- TaHgCu in P4/nmm: PBEsol electronic DOS in a window of about ±0.2 eV centered on the Fermi energy 0.566 states/eV per atom
- Co2Pd3Ni in C2/m: AM05 electronic DOS in a window of about ±0.2 eV centered on the Fermi energy 1.177 states/eV per atom, spin polarization near the Fermi level -74.01 %, maximum spin magnetic moment on a single atom 1.884 μB
- Ti2Ta2Nb2C3 in C2/m: rev-vdW-DF2 electronic DOS in a window of about ±0.2 eV centered on the Fermi energy 0.505 states/eV per atom
- LaMnTiSn2 in I-4m2: PBEsol (remark: doubtful) electronic DOS in a window of about ±0.2 eV centered on the Fermi energy 0.805 states/eV per atom, spin polarization near the Fermi level -26.61 %, maximum spin magnetic moment on a single atom 3.009 μB
- SrAuGe2 in Cmcm, +2% biaxial strain in the (001) plane, other dimensions held: BEEF-vdW electronic DOS in a window of about ±0.2 eV centered on the Fermi energy 0.381 states/eV per atom
- RhNi2Cu5 in C2/m: WC electronic DOS in a window of about ±0.2 eV centered on the Fermi energy 1.117 states/eV per atom
- LaCu2Ga in P63/mmc: r2SCAN (remark: doubtful) electronic DOS in a window of about ±0.2 eV centered on the Fermi energy 0.774 states/eV per atom
- Ti2ScN in R3m, lattice fixed to that of Ti2InN: optPBE-vdW electronic DOS in a window of about ±0.2 eV centered on the Fermi energy 0.846 states/eV per atom, average Fermi velocity 1.992 10⁵ m/s
- Ba2CoCuN in P4/mmm, lattice fixed to that of Ba2CoAuN: MS0 electronic DOS in a window of about ±0.2 eV centered on the Fermi energy 0.537 states/eV per atom, spin polarization near the Fermi level -33.77 %
- γ′-tetracobalt nitride: PBEsol+SOC electronic DOS in a window of about ±0.2 eV centered on the Fermi energy 1.373 states/eV per atom, maximum spin magnetic moment on a single atom 1.914 μB, maximum absolute site-resolved orbital moment m_orb 0.149 μB; vs observed: Co4N (Pm-3m): ordered moment 1.43 μB (film, for Co, 300 K, XMCD)
- Mn6GaGe in P4/mmm, +2% biaxial strain in the (100) plane, other dimensions held: PBEsol electronic DOS in a window of about ±0.2 eV centered on the Fermi energy 0.896 states/eV per atom, spin polarization near the Fermi level -8.93 %, maximum spin magnetic moment on a single atom 2.953 μB, strain energy 9.377 meV/atom, mean in-plane stress σ∥ (positive = tensile) 6.067 GPa
- ScHfZr6 in P-6m2: LDA electronic DOS in a window of about ±0.2 eV centered on the Fermi energy 0.774 states/eV per atom
- AgAlOSe in P4/nmm: HSE06 electronic DOS in a window of about ±0.2 eV centered on the Fermi energy 0.068 states/eV per atom
- 2H-TaS2 in P63/mmc: optB86b-vdW electronic DOS in a window of about ±0.2 eV centered on the Fermi energy 0.789 states/eV per atom
- Ni3AuZn in C2/c: r2SCAN electronic DOS in a window of about ±0.2 eV centered on the Fermi energy 1.168 states/eV per atom
- GdAu2Mg in Fm-3m: HSE06 electronic DOS in a window of about ±0.2 eV centered on the Fermi energy 0.541 states/eV per atom, spin polarization near the Fermi level -2.18 %, C11 105.3 GPa, C12 70.95 GPa, C44 -5.55 GPa, maximum spin magnetic moment on a single atom 7.187 μB
- SrReTeO6 in P312: MS-PBEl electronic DOS in a window of about ±0.2 eV centered on the Fermi energy 0.437 states/eV per atom, spin polarization near the Fermi level 99.95 %, maximum spin magnetic moment on a single atom 0.935 μB
- Mg2ZnAl in P63/mmc: r2SCAN (remark: doubtful) electronic DOS in a window of about ±0.2 eV centered on the Fermi energy 0.299 states/eV per atom
- Zn2Sn2Se3Te in P4mm: TASK electronic DOS in a window of about ±0.2 eV centered on the Fermi energy 0.075 states/eV per atom
- TaNb2WC4 in R3m: r2SCAN+rVV10 electronic DOS in a window of about ±0.2 eV centered on the Fermi energy 0.335 states/eV per atom
- CoNiInSb in Pmn21: LDA electronic DOS in a window of about ±0.2 eV centered on the Fermi energy 0.687 states/eV per atom
- AuAgPd2In2 in P3m1: PBEsol+SOC electronic DOS in a window of about ±0.2 eV centered on the Fermi energy 0.398 states/eV per atom
- HfWS2Se2 in Cm: SCAN+rVV10 electronic DOS in a window of about ±0.2 eV centered on the Fermi energy 0.527 states/eV per atom
- SnBiO4 in I-4m2: r2SCAN electronic DOS in a window of about ±0.2 eV centered on the Fermi energy 0.259 states/eV per atom
- CuIrI6 in C2/m: LDA electronic DOS in a window of about ±0.2 eV centered on the Fermi energy 0.809 states/eV per atom
- Ca2Ir4ZnSn3 in P-4m2: optB88-vdW electronic DOS in a window of about ±0.2 eV centered on the Fermi energy 0.416 states/eV per atom
- Cr3FeAl4 in P4/mmm: r2SCAN+rVV10 (remark: not the ground state) electronic DOS in a window of about ±0.2 eV centered on the Fermi energy 0.462 states/eV per atom, spin polarization near the Fermi level -59.79 %, maximum spin magnetic moment on a single atom 2.820 μB
- Ti6Y2N in P-3m1, under 1.5 GPa: mTASK electronic DOS in a window of about ±0.2 eV centered on the Fermi energy 0.814 states/eV per atom
- SnPt2S2Se4 in P3m1, +2.4% [1-100] uniaxial strain: rev-vdW-DF2 electronic DOS in a window of about ±0.2 eV centered on the Fermi energy 0.152 states/eV per atom, strain energy 4.067 meV/atom, uniaxial stress (tension positive) 2.564 GPa
- WRe2S6 in P-6m2: rev-vdW-DF2 electronic DOS in a window of about ±0.2 eV centered on the Fermi energy 0.719 states/eV per atom
- UV2 in Fd-3m: r2SCAN electronic DOS in a window of about ±0.2 eV centered on the Fermi energy 1.816 states/eV per atom, VRH shear modulus G 52.91 GPa, polycrystalline Young's modulus (Hill) 142.4 GPa, Poisson's ratio νH in the Hill approximation 0.345, aggregate compressional wave velocity VP 4.360 km/s, polycrystalline transverse sound velocity 2.120 km/s
- UWN4 in P4/mmm, +1% biaxial strain in the (001) plane: HSE12 electronic DOS in a window of about ±0.2 eV centered on the Fermi energy 0.090 states/eV per atom, strain energy 5.149 meV/atom, mean in-plane stress σ∥ (positive = tensile) 7.684 GPa